First-principles data

r²SCAN predicts that MoLi3O3F3 [R3] has a K0 of 66 GPa.
GGA-PBE predicts that VNiSe [Pnma] (treated as non-magnetic) has a V/N of 13.4 Å3/atom.
r2SCAN+rVV10 predicts that Pt2BiTeBr2 [Pmmm] has a total magnetic moment per atom of 0.00 μB/atom.
GGA-PBE gives PbSiF6 (lead fluorosilicate) [R3] a total magnetic moment per atom of 0.00 μB/atom.
r²SCAN predicts that 2H-niobium disulfide has a V/N of 20.5 Å3/atom.
r²SCAN predicts that monoclinic cobalt monogermanide has a K0 of 169 GPa.
Measurements on PdHg2Tl2Cl8 (C2/m) find a volume of 27.05 Å³/atom (diffraction). r2SCAN+rVV10 predicts that PdHg2Tl2Cl8 [C2/m] has a V/N of 26.1 Å3/atom.
LDA against the same mixture predicts that Pb2Th3O8 [I4/mmm] (compare: mixture) has a LDA energy relative to the mixture of competing phases of 22 meV/atom.
AFQMC on cohesion (with the RPA's size correction) gives BeSO4 [I-4] an AFQMC atomization energy per atom of 4.92 eV per atom and a correlation share of E_coh of 39 %.
GGA-PBE gives AlLiRb2F6 [R-3m] a V/N of 14.4 Å3/atom.
r2SCAN linear response, mean field predicts that RuKO3 [R-3] (transition: Néel) has a molecular-field Néel point from a linear-response calculation of 984 K.
r²SCAN gives 9R-barium germanate a V/N of 13.1 Å3/atom.